| Compound | Symmetry | Case | Method | Remark | Result | experiment |
|---|---|---|---|---|---|---|
| hexagonal O₂Si | P6₃22, No. 182 | -2.4% uniaxial strain parallel to [112̄0] | GGA-PBEsol | - | median energy of the optical transitions 12.84 eV | - |
| tetragonal Ba₂HfO₆Ta | P4/mmm, No. 123 | (110) in-plane biaxial strain of +1% | BEEF-vdW | - | density of states within about 0.2 eV of the Fermi level 0.266 states/eV per atom; energy relative to the unstrained cell 2.752 meV/atom; mean in-plane stress, positive in tension 3.231 GPa | - |
| rhombohedral NaO₆Pb₂Sc | R3, No. 146 | - | SevenNet-l3i5+D3(BJ) (machine-learned potential) | - | bulk modulus 105 GPa | - |
| XA-type CoFe₂Si | - | - | HSEsol | - | volume 11 Å³/atom | - |
| BaAl2PbO6 | P21/c | at 2.5 GPa | r²SCAN | - | volume 14 Å³/atom | - |
| IrCo4Ni | P3m1 | - | GGA-PBEsol | - | volume 11 Å³/atom | - |
| rhombohedral GeNb₂Se₂ | R3̄m, No. 166 | -3.6% uniaxial strain parallel to [11̄00] | OFR2 | doubtful: the average over energy may be far from the value at the Fermi level itself, and can even change the other way | density of states within about 0.2 eV of the Fermi level 0.554 states/eV per atom | - |
| tetragonal MnNbPd₆ | P4/mmm, No. 123 | 10 GPa | HSE12 | - | volume 14 Å³/atom | - |
| tetragonal BaPbTe₂ | P4/mmm, No. 123 | - | TPSSh | - | computed band gap 1.7 eV | - |
| chalcopyrite AgGaS2 | I-42d | +0.8% biaxial strain in the (100) plane | SG4 | - | electron effective mass 0.14 m_e | - |
| tetragonal AlCuSiTe₄ | I4̄, No. 82 | (001) in-plane biaxial strain of -1% | WC | - | computed smallest direct gap 1.441 eV | - |
| tetragonal Ni₄Ta₃ | I4/mmm, No. 139 | +2% uniaxial strain parallel to [100] | MACE-MPA-0 (machine-learned potential) | - | volume 14 Å³/atom | - |
| tetragonal Ga₅Mn₄Ni | P4/mmm, No. 123 | - | r²SCAN | - | volume 13 Å³/atom | - |
| AlPd3 | Pm-3m | - | LAK | - | volume 16 Å³/atom | - |
| SmCoSi | P4/nmm | at 9 GPa | SevenNet-0 (machine-learned potential) | - | volume 17 Å³/atom | - |
| rhombohedral As₂BaO₄ | R3̄m, No. 166 | - | r2SCAN+D3(BJ) | - | electron effective mass 1.66 m_e | - |
| monoclinic Cl₅MnSc | C2/c, No. 15 | udud magnetic order | LDA+U | doubtful: it relaxed to a cell whose proportions differ from the given one's by over 8% | magnetic moment 0.0 μB/atom | - |
| tetragonal CoIr₂Zn | P4mm, No. 99 | - | DFT-LDA | doubtful | volume 13 Å³/atom | - |
| hexagonal O₁₉Ta₇Y | P6̄c2, No. 188 | (0001) in-plane biaxial strain of +1.5% | GGA-PBEsol | - | volume 13 Å³/atom | - |
| UPtGa5 | P4/mmm | - | TM | not the ground state; doubtful | magnetic moment 0.2 μB/atom | - |
| triclinic C₂₀H₁₀N₂ | P1̄, No. 2 | - | r2SCAN+D4 | - | volume 10 Å³/atom | volume 10.24 Å³/atom (100 K, diffraction) |
| trigonal F₂GeO₆P₂ | P3̄, No. 147 | - | DFT-LDA | doubtful | hole mass (harmonic mean over directions) 3.089 m_e | - |
| trigonal O₈SrTiV₂ | P3̄m1, No. 164 | - | PET-MAD-S 1.6+D3(BJ) (machine-learned potential) | - | shear modulus (Hill average) 32.81 GPa; Young's modulus (Hill average) 86.59 GPa; Poisson's ratio (Hill average) 0.319; longitudinal speed of sound in a polycrystal 5.942 km/s; transverse speed of sound in a polycrystal 3.061 km/s; elastic Debye temperature 419.1 K | - |
| orthorhombic La₃Pb₄Pd₄ | Immm, No. 71 | - | GGA-PBEsol | without LO-TO splitting | highest zone-center phonon 175 cm-1 | - |
| triclinic C₁₈H₁₂P₄ | P1̄, No. 2 | 1 GPa | rev-vdW-DF2 | - | electron effective mass 0.97 m_e | - |
| orthorhombic ordered InTe₀.₅Se₀.₅ | Fmmm, No. 69 | (010) in-plane biaxial strain of -0.75% | evGW0@r2SCAN | - | computed band gap 0.5 eV | - |
| Ni3Au2Zn3 | P-4m2 | +0.75% uniaxial strain along [001] | r²SCAN | - | density of states within about 0.2 eV of the Fermi level 0.382 states/eV per atom; energy relative to the unstrained cell 0.233 meV/atom; uniaxial stress, positive in tension 0.682 GPa | - |
| monoclinic MnSe₄Ti | C2/m, No. 12 | - | rVV10 | - | volume 22 Å³/atom | - |
| FeSi | Pm-3m | +0.5% biaxial strain in the (111) plane | r2SCAN+rVV10 | - | volume 10 Å³/atom | - |
| tetragonal P₂PbSi | I4̄2d, No. 122 | - | r²SCAN | - | density 5.449 g/cm³; mean distance to the nearest neighbour 2.426 Å; lattice constant a 6.690 Å; lattice constant c 8.095 Å; mean distance from the Pb site to its 4 nearest neighbours 2.977 Å | - |
| tetragonal MoNiTi₂ | P4/mmm, No. 123 | - | r²SCAN | - | elastic Debye temperature 350.3 K | - |
| Cd2Zn2SeTe3 | Fmm2 | Fmm2 order | HSE | - | computed band gap 1.6 eV | - |